Calculated properties

[DFT (LDA)] Hf3SSe5 [Cm]: calculated band gap = 0.3 eV
[r2SCAN+D3(BJ)] Ta2Se [P4/nmm], Nb substituting for Ta (8-fold site), 1 in 16: D(E) averaged from about 0.4 eV below to about 0.4 eV above E_F = 0.515 states/eV per atom
[PBE+D3(BJ)] InGaSe2 [Cm], nanosheet, layer count 2: cleaving energy = 0.3 J/m2
[DFT-PBE] dwornikite (H2NiSO5), neutral hydrogen vacancy, supercell of 36 atoms: average outward breathing displacement of the defect's nearest neighbours = 0.143 Å, largest displacement of a host atom = 0.215 Å
[PBE+D3(BJ)] HfZrS4 [P-3m1], at a (0001) biaxial strain of +1.5%: unit-cell edge length a = 3.670 Å, lattice constant c = 11.39 Å
[DFT (LDA)] MgZnO2 [P3m1], (11-20) surface, 8.2 Å film: calculated smallest valence-to-conduction band gap at the same k-point = 2.017 eV; vs expt.: MgZnO2 (alloy, P63mc): band gap = 4.5 eV (film)
[DFT-HSE06] GaAl2As3(100) surface [Imm2], 4.0 Å thick film: calculated band gap = 2.6 eV
[RPBE] Nb4C5 [I4/m]: D(E) averaged from about 0.4 eV below to about 0.4 eV above E_F = 0.398 states/eV per atom
[MACE-MPA-0 (machine-learned potential)] La4ZrSi2O12 [R-3]: G_VRH = 64.28 GPa, Young's modulus (Voigt–Reuss–Hill average) = 170.8 GPa, elastic stiffness coefficient c11 = 296.9 GPa, elastic stiffness coefficient c12 = 133.0 GPa, elastic stiffness coefficient c13 = 105.2 GPa, elastic stiffness coefficient c33 = 233.5 GPa
[r2SCAN+D3(BJ)] BiSbTe3 [P2_1/m], nanosheet, 1 ML: calculated smallest valence-to-conduction band gap at the same k-point = 1.220 eV
[DFT-PBEsol] Cu3VSe3S [R3m] (remark: doubtful: it includes the strain energy of another functional's geometry): formation energy referenced to the P-43m phases of Cu3VS4 and Cu3VSe4 = -2.332 meV per atom
[DFT-PBE] lithium metal, slab cut parallel to the (110) plane, approx. thickness 7 Å, Ca instead of the outermost Li: D(E) averaged from about 0.2 eV below to about 0.2 eV above E_F = 1.560 states/eV per atom